C3Nb3Sb (#123) by r2SCAN meta-GGA => average volume per atom 14.0 Å3/atom
iron tetrafluoride (FeF4) (#141) by r2SCAN meta-GGA => average volume per atom 13.8 Å3/atom
Cl7TlYbZn (#2) by r2SCAN meta-GGA => average volume per atom 29.6 Å3/atom
GeNi7 (#225) by r2SCAN meta-GGA => average volume per atom 10.8 Å3/atom
Al5Mo3Ti2 (#12) by r2SCAN meta-GGA => average volume per atom 15.3 Å3/atom
dirhodium phosphide (Rh2P) (#225) by r2SCAN meta-GGA => average volume per atom 13.9 Å3/atom; vs experiment: volume 13.90 Å³/atom (diffraction)
S5Si2 (#1) by r2SCAN+rVV10 => average volume per atom 24.4 Å3/atom
ordered K0.5Na0.5Bi2VO6 (#1) by r2SCAN+rVV10 => average volume per atom 15.8 Å3/atom
AgLaO4Ru (#2) by r2SCAN meta-GGA => average volume per atom 15.0 Å3/atom
Al3CdIrLi2Pt (#25) by r2SCAN+rVV10 => average volume per atom 14.4 Å3/atom
C2GaSc6Zn (#225) by r2SCAN meta-GGA => average volume per atom 18.0 Å3/atom
NaAgSiF6 (P321) by r2SCAN meta-GGA => average volume per atom 13.8 Å3/atom